First-principles data

Compound & Space group & System & Functional & Result & observed \\
\hline
scandium zirconium nitride Sc$_{4}$ZrN$_{4}$ & R$\bar{3}$m & - & DFT (r2SCAN) & bulk modulus B$_{0}$ 162 GPa & - \\
sodium manganese fluoride NaMnF$_{4}$ & P2$_{1}$/c & - & HSE06 with independent particles, at long wavelengths & long-wavelength birefringence in the independent-particle approximation with HSE06 bands 0.055; static refractive index (HSE06, independent-particle approximation) 1.47 & - \\
MgGa2SiN4 & Pmn21 & - & hybrid DFT (HSE06) & smallest vertical energy difference, up to 5 eV, between the electron band and the next band near the conduction band edge in HSE06 2.03 eV & - \\
L21 Fe$_{2}$TiGa(111) slab & - & - & DFT (r2SCAN) & specific surface energy 1.91 J/m2 & - \\
ZrTiN & Pmmn & - & DFT (r2SCAN) & degree of cancellation of the positive thermal expansivity contribution by negative-γ phonon modes at T = 300 K (r2SCAN meta-GGA) 0.00 %; r2SCAN full-QHA average linear CTE at 300 K 6.6 ppm/°C & - \\
magnesium telluride MgTe & F$\bar{4}$3m & - & Boltzmann equation in r2SCAN & relative coherence contribution to the lattice thermal conductivity at 300 K (BTE, r2SCAN) 1.00 %; max-to-min anisotropy ratio of the phonon thermal conductivity at 300 K from r²SCAN BTE calculations 1.00; κ$_{lat}$ along the lowest-conductivity axis (T = 300 K, BTE, r²SCAN) 18.13 W m⁻¹ K⁻¹; mean phonon Γ/ω at 300 K (r2SCAN BTE) 0.80 %; directionally averaged lattice contribution to the thermal conductivity at 300 K (DFT, r2SCAN) 18.0 W m⁻¹ K⁻¹ & - \\
HfPd$_{5}$ intermetallic & Cmmm & - & the Boltzmann equation for a metal (r2SCAN, scaled by Ziman's formula, with PBEsol's spin-orbit correction) & electrical resistivity due to phonon scattering at 77 K in the Ziman approximation, using r2SCAN with any correction for spin-orbit interaction 1.17 μΩ-cm & - \\
Dy$_{2}$PdCu intermetallic & P2$_{1}$/m & - & DFT (r2SCAN) & bulk resistivity at room temperature 22.8 μΩ-cm & - \\
Ag2CdSnTe4 & I-42m & - & DFT (r2SCAN) & ΔH$_{f}$ -0.27 eV per atom & - \\
zirconium sulfide Zr$_{23}$S$_{32}$ & P1 & - & DFT (r2SCAN) & mass density 4.65 g/cm^3; decomposition energy ΔE$_{d}$ (compound minus competing phases) 58 meV atom⁻¹; cohesive energy of the solid 5.91 eV per atom; DOS(E$_{F}$) 0.29 per eV per atom & - \\
CaTeO$_{3}$ & P2$_{1}$ & - & hybrid DFT (HSE06) & net magnetization 0.00 μB per atom & - \\
strontium bismuth niobium oxide SrBi$_{2}$Nb$_{2}$O$_{9}$ & Cmc2$_{1}$ & - & hybrid DFT (HSE06) & computed min. direct gap 3.59 eV & band gap 3.43 eV (powder, UV-visible absorption edge) \\
MgNiSiO4 & Pnma & - & r2SCAN+U & ΔH$_{f}$ -2.59 eV per atom & - \\
La$_{3}$Mg$_{7}$In$_{4}$ intermetallic & C2/m & (001) facet & r2SCAN+rVV10 & electron work function 3.64 eV & - \\
AlAsO$_{3}$ & R$\bar{3}$ & - & r2SCAN+rVV10, from the elastic constants & compressional wave speed in the polycrystal 5.16 km/s; shear-wave speed in the polycrystal 3.06 km/s; Debye temperature θ$_{D}$ calculated from elastic constants 315 K & - \\
CuGa$_{2}$AsSe$_{2}$ & I$\bar{4}$m2 & - & r2SCAN+rVV10 & phononic thermal conductivity κ$_{ph}$ parallel to the crystallographic a axis at 300 K from the BTE at the r2SCAN level 11.76 W m⁻¹ K⁻¹; phonon thermal conductivity along b at 300 K from r²SCAN Boltzmann transport calculations 11.76 W m⁻¹ K⁻¹; lattice thermal conductivity κ$_{L}$ in the c direction at 300 K from the phonon BTE with the r2SCAN functional 8.14 W m⁻¹ K⁻¹; phonon mean free path at 50% cumulative lattice thermal conductivity at 300 K (BTE, r2SCAN) 130.3 nm; average LTC at 300 K excluding isotope scattering, from r2SCAN Boltzmann transport calculations 10.70 W m⁻¹ K⁻¹; 4-phonon to total scattering rate ratio for heat-carrying modes (phonon BTE, r2SCAN, 300 K) 14.0 % & - \\
Mn$_{3}$Co$_{4}$Al intermetallic & I4/mmm & (105) facet & DFT (r2SCAN) & electron work function 4.05 eV & - \\
RaGe$_{4}$O$_{9}$ & P321 & - & HSE06, with r2SCAN's spin-orbit correction & computed photodiode band gap 5.02 eV & - \\
Ba$_{2}$Bi$_{3}$ intermetallic & Immm & - & r2SCAN, from the optical spectrum & plasma frequency ω$_{p}$ of the free electrons 3.70 eV & - \\
scandium copper oxide Sc$_{3}$CuO & Cmcm & - & anisotropic Eliashberg theory in r2SCAN & anisotropic Eliashberg T$_{c}$ (r2SCAN, with any spin-orbit correction) 1.9 K & - \\
potassium silver selenide KAgSe & P4/nmm & - & Boltzmann equation in r2SCAN+rVV10 & mean phonon Γ/ω at 300 K (r2SCAN BTE) 22.50 % & - \\
Hg$_{4}$In$_{3}$ intermetallic & P$\bar{1}$ & - & DFT (r2SCAN) & mass density 10.30 g/cm^3; decomposition energy ΔE$_{d}$ (compound minus competing phases) 7 meV atom⁻¹; DOS(E$_{F}$) 0.40 per eV per atom & - \\
mercury tungsten oxide Hg$_{3}$WO$_{6}$ & P$\bar{1}$ & - & HSE06, with r2SCAN's spin-orbit correction & computed photodiode band gap 1.86 eV & - \\
FeGaAl & I4mm & - & DFT (r2SCAN) & bulk modulus B$_{0}$ 123 GPa & - \\